crystal & space group & case & theory & remark & result \\
\hline
AlZn$_2$Ti$_2$ & I4/mmm & - & DFT-r2SCAN & - & formation energy -0.32 eV atom⁻¹ \\
PtNbSi & Pnma & (210) surface & DFT-r2SCAN & - & r2SCAN energy change on adsorption of CH$_4$ without dissociation -0.28 eV \\
LiCs$_2$SbCl$_6$ & Fm-3m & (221) surface & r2SCAN+rVV10 & - & surface energy σ 0.30 J m⁻² \\
ordered Mg$_{0.5}$Zn$_{0.5}$O & P3m1 & - & DFT-r2SCAN & - & shear modulus 46 GPa; Young modulus 125 GPa \\
Al$_2$InP$_3$ & Cc & - & DFT-r2SCAN & - & ion-clamped dielectric constant (r²SCAN) 8.00 \\
AlKTe$_2$ & I4/mcm & - & an optimally tuned hybrid (PBE-based) & - & tuned short-range Fock exchange fraction α 38.5 %; Wannier spread Ω of the orbital used for tuning 2.87 Å² \\
HgK & P-1 & (001) surface & DFT-r2SCAN & - & surface energy σ 0.22 J m⁻² \\
CaPd4Sb2 & P42/mnm & (211) surface, slab: large & the study of adsorption in BEEF-vdW (on RPBE's structures) & - & standard deviation of the oxygen adsorption energy over the BEEF-vdW ensemble 0.27 eV \\
Pd$_4$La$_3$ & R-3 & (14-50) surface & RPBE & on (14−50), next to La, at a higher saddle than the lowest, with the bond at 1.48 Å & RPBE energy of the O$_2$ dissociation transition state relative to the gas-phase molecule and clean surface -3.85 eV \\
Mn4Co8Ga3As & R-3m & - & DFT-r2SCAN & - & bulk modulus K 198 GPa \\
PrMg5 & P6/mmm & pH: 7 & a Pourbaix diagram (r2SCAN, with tabulated energies of ions and oxides) & - & energy above the Pourbaix hull at pH = 7 and E = 0 V 4.49 eV atom⁻¹; proportion of atoms other than O and H forming aqueous or gaseous species at 0 V and pH 7 100 %; V(O-containing solid products)/V(parent) at pH 7, E = 0 V 0.0 \\
GaSrGe & P6$_3$/mmc & (10-14) surface & RPBE & on (10−14), next to Ga and Sr & RPBE activation energy for N$_2$* dissociation 2.22 eV; RPBE energy barrier for dissociative chemisorption of N$_2$(g) 2.11 eV; RPBE dissociative adsorption energy of N$_2$ (adjacent fragments) 2.11 eV; RPBE energy of the N$_2$ dissociation transition state relative to the gas-phase molecule and clean surface 2.111 eV \\
GaAsSe$_3$ & Cmc2$_1$ & - & rev-vdW-DF2 & - & computed VBM–CBM gap 1.00 eV \\
ZrSrTeO$_6$ & P312 & - & DFT-r2SCAN & - & static relative permittivity 11.2 \\
Y$_2$SiSe & I4$_1$/amd & - & DFT-r2SCAN & - & atomic volume 24.7 A^3/atom \\
Mn$_2$EuB$_6$ & Immm & - & DFT-r2SCAN & - & shear modulus 171 GPa; Young modulus 392 GPa \\